Within HSE06 hybrid DFT, GdAgOS (P4/nmm) is found to have a calculated band gap of 2.14 eV.
Within r2SCAN+D4, C4Br6 (R-3m) (at 4.5 GPa) is found to have a calculated band gap of 2.10 eV.
Ag3PS4 (Pmn21) (-2.4% uniaxial strain along [010]) was studied in HSE06 hybrid DFT, where its calculated band gap equals 2.22 eV. In experiments on unstrained Ag3PS4 (Pmn21), the band gap is 2.43 eV (powder, diffuse reflectance).
Within SOGGA11, Ag12NiIn3 (P4/mmm) (-2.4% uniaxial strain along [001]) is found to have a calculated band gap of 0.00 eV.
LaPt4Ag (F-43m) was studied in HSE06 hybrid DFT, where its calculated band gap equals 0.00 eV.
PdCu2Li2 (R-3m) was studied in HSE03, where its calculated band gap equals 0.00 eV.
Within r2SCAN-L, SnTe (Pnma) (+2.4% biaxial strain in the (100) plane) is found to have a calculated band gap of 0.78 eV. Experiment gives unstrained SnTe (rock salt, Fm-3m) a band gap of 0.18 eV.
monoclinic AlNbO4 was studied in GW (G₀W₀@HSE06), where its calculated band gap equals 6.20 eV.
Within r2SCAN meta-GGA, Cd2SnGeP4 (C2) is found to have a calculated band gap of 1.06 eV.
Within WC, 15R-ZnS (+1.5% shear strain between [1-100] and [11-20]) is found to have a calculated band gap of 2.40 eV. When unstrained ZnS (phase not stated) is measured, the band gap is 3.6 eV (300 K).
Sn2SBr2 (R-3m) was studied in GW (G₀W₀@HSE06), where its calculated band gap equals 1.51 eV.
RuZrVN2 (R3m) was studied in DFT (PBEsol), where its calculated band gap equals 0.00 eV.